DFT results

cubic STO, -2.4% uniaxial deformation along [110] by MACE-MPA-0 (machine-learned potential) -> cell volume per atom 12 Å³ per atom [experimental value: unstrained SrTiO3 (Pm-3m): volume = 11.91 Å³/atom (diffraction)]
Ir3PtNiSi5 (space group No. 99) by PET-OMat-S (machine-learned potential) -> cell volume per atom 13 Å³ per atom
dhcp Fe (space group P63/mmc) by LDA (remark: doubtful) -> cell volume per atom 10 Å³ per atom [experimental value: Fe (Im-3m): volume = 11.84 Å³/atom (diffraction)]
PtPd2Ni3Si3 (space group No. 38), (010) plane strained biaxially by -1.6% by PBE -> cell volume per atom 13 Å³ per atom
NaCrTeS4 (space group No. 10), -1.5% uniaxial deformation along [010] by PBE -> cell volume per atom 24 Å³ per atom
Sc5Al2As7 (space group No. 12) by SevenNet-l3i5 (machine-learned potential) -> cell volume per atom 20 Å³ per atom
Ba2YCu3O8 (space group No. 123), (001) plane strained biaxially by -3% by r²SCAN -> cell volume per atom 12 Å³ per atom
Li2GeMoS6 (space group No. 148) by PET-MAD-S 1.6 (machine-learned potential) -> cell volume per atom 18 Å³ per atom
NbSiC2 (space group P3m1) by PBE -> cell volume per atom 12 Å³ per atom
In2ScAlO4 (space group No. 164) by PBE -> cell volume per atom 13 Å³ per atom
Bi3SbSe6 (space group No. 166) by optB86b-vdW -> cell volume per atom 28 Å³ per atom
Sc2InGaO6 (space group No. 146), -0.75% uniaxial deformation along [11-20] by MACE-MPA-0 (machine-learned potential) -> cell volume per atom 12 Å³ per atom
Ge7Si (space group Pmm2), -3% biaxial strain in the (100) plane by PET-MAD-S 1.6 (machine-learned potential) -> cell volume per atom 22 Å³ per atom
CuPt-ordered InGaSb2 (space group R3m), -1% biaxial strain in the (11-20) plane by PBEsol -> cell volume per atom 31 Å³ per atom
Ge5Si3 (space group No. 160), (0001) plane strained biaxially by +3% by PET-OMat-S (machine-learned potential) -> cell volume per atom 24 Å³ per atom
Ga4PSb3 (space group No. 115) by r²SCAN -> cell volume per atom 27 Å³ per atom
CdZnSe2 (space group No. 160), (0001) plane strained biaxially by +4.5% by PBEsol -> cell volume per atom 27 Å³ per atom
TiSiC2 (space group No. 186), (0001) plane strained biaxially by -3% by PBEsol -> cell volume per atom 11 Å³ per atom
ReZn (space group Pm-3m) by r²SCAN -> cell volume per atom 14 Å³ per atom
Si3Ge2Sn (space group No. 44) by PET-OMat-S (machine-learned potential) -> cell volume per atom 24 Å³ per atom
AuSn2Sb2 (space group No. 21) by r²SCAN -> cell volume per atom 26 Å³ per atom
Zr3C2 (space group P63/mmc) by PBEsol -> cell volume per atom 15 Å³ per atom
Be6Mn2FeNi20 (space group Fm-3m) by PBE -> cell volume per atom 10 Å³ per atom
Pb2Si4C5Ge (space group P3m1) by rev-vdW-DF2 -> cell volume per atom 15 Å³ per atom